Computed values

According to SG4, Pb3BeSSe3 (Cm) has an average volume per atom of 26.1 Å³ per atom.
At the r²SCAN+rVV10 level, Cr1 Se4 Te2 W2 (P3m1) shows an average volume per atom of 22.5 Å³ per atom.
At the SevenNet-0 (machine-learned potential) level, Ga1 Ru4 Y4 (C2/m) shows an average volume per atom of 21.3 Å³ per atom.
At the MACE-MPA-0 (machine-learned potential) level, Co1 Ge1 Mo2 Ni3 Si5 (P4mm) shows an average volume per atom of 12.5 Å³ per atom.
According to DFT-HSE06, Mo4 Nb2 Ta1 (R3m) has an average volume per atom of 16.9 Å³ per atom.
At the DFT-PBEsol level, Ru3CuAl6 (P3m1) shows an average volume per atom of 15.2 Å³ per atom.
According to DFT-r2SCAN, Cu1 Lu1 O2 (R3̄m) has an average volume per atom of 14.6 Å³ per atom.
According to PET-MAD-S 1.6+D3(BJ) (machine-learned potential), Ba1 Bi1 K1 (F4̄3m) has an average volume per atom of 47.8 Å³ per atom.
According to DFT-r2SCAN, rock salt KBr (+1.5% [111] uniaxial strain) has an average volume per atom of 35.9 Å³ per atom. When unstrained KBr (Fm-3m) is measured, the volume is 35.69 Å³/atom (diffraction).
According to DFT-r2SCAN, Ta5Nb2 (I4/mmm) (-1.5% biaxial strain in the (001) plane) has an average volume per atom of 17.8 Å³ per atom.
At the SOGGA level, C3 P2 Ta5 (R3̄m) shows an average volume per atom of 12.6 Å³ per atom.
According to MACE-MPA-0 (machine-learned potential), Cd1 O1 Zn1 Zr4 (P1̄) has an average volume per atom of 18.7 Å³ per atom.
At the DFT-PBEsol level, C1 Hf1 N4 Zr4 (R3m) shows an average volume per atom of 11.9 Å³ per atom.
According to vdW-DF-cx, Fe2 Hf2 Zn1 (Immm) has an average volume per atom of 15.2 Å³ per atom.
According to DFT-PBEsol, Ag1 Br6 K2 Mn1 (C2/m) (magnetic moments reversed on every other (010) plane) has an average volume per atom of 28.8 Å³ per atom.
At the DFT-HSE06 level, Al2Se3S2 (Cm) shows an average volume per atom of 24.1 Å³ per atom.
According to r²SCAN+SOC, Ca1 N2 Zr1 (R3̄m) has an average volume per atom of 13.3 Å³ per atom.
At the DFT-HSE06 level, Cr1 P1 V1 (P3̄1m) shows an average volume per atom of 13.8 Å³ per atom.
At the DFT-PBEsol level, chalcopyrite CuGaS₂ (I4̄2d) ((110) biaxial strain, ε = -2.4%) shows an average volume per atom of 17.7 Å³ per atom. In the lab, unstrained CuGaS2 (I-42d) shows a volume of 18.75 Å³/atom (diffraction).
At the DFT-r2SCAN level, Hf4BP3 (Pm-3m) shows an average volume per atom of 16.9 Å³ per atom.
At the DFT-PBEsol level, Cu2 Se4 Tl2 Zr1 (C2/m) shows an average volume per atom of 22.5 Å³ per atom.
According to HSEsol, O2 Sc2 Se1 (P3̄m1) has an average volume per atom of 13.9 Å³ per atom.
At the r²SCAN+D3(BJ)-ATM+SOC level, Ta2W5 (R-3m) shows an average volume per atom of 16.3 Å³ per atom.
At the r²SCAN+D3(BJ) level, H2AlCl5 (P1) shows an average volume per atom of 22.7 Å³ per atom.
According to DFT-PBEsol, Ba2 O6 Y1 Zr1 (C2/m) (at p = 5 GPa) has an average volume per atom of 14.9 Å³ per atom.
According to DFT-HSE06, Hg2 S6 Sn1 Zn3 (P1) (-3.6% [100] uniaxial strain) has an average volume per atom of 23.6 Å³ per atom.
According to DFT-PBEsol, Ag3 As1 K3 Sb1 (R3m) (at p = 1.5 GPa) has an average volume per atom of 26.9 Å³ per atom.
At the DFT-PBEsol level, Cr1 Cu3 La2 P4 (P4̄m2) shows an average volume per atom of 16.4 Å³ per atom.
At the PET-OMat-S (machine-learned potential) level, Re1 S1 Te1 (F4̄3m) ((111) biaxial strain, ε = +1%) shows an average volume per atom of 22.1 Å³ per atom. Experiment gives unstrained Re1 S1 Te1 (F-43m) a volume of 21.19 Å³/atom (diffraction).
According to r²SCAN+rVV10, NiAs-type BaO has an average volume per atom of 20.2 Å³ per atom.
At the DFT (LDA) level, Ca1 Cl6 Si1 (Fm3̄m) shows an average volume per atom of 28.4 Å³ per atom.
According to PET-MAD-S 1.6+D3(BJ) (machine-learned potential), ordered Ga₀.₈₇₅Al₀.₁₂₅Te₀.₂₅Se₀.₇₅ (P3m1) has an average volume per atom of 25.8 Å³ per atom.